{"compound": "tungsten phosphide", "space_group": "P-6m2", "measured": "WP (Pnma): volume = 14.39 Å³/atom (diffraction)", "method": "PBE", "volume [Å³ per atom]": 14.7}
{"compound": "MoVN₂", "space_group": "Pmm2", "method": "PBE", "volume [Å³ per atom]": 9.4}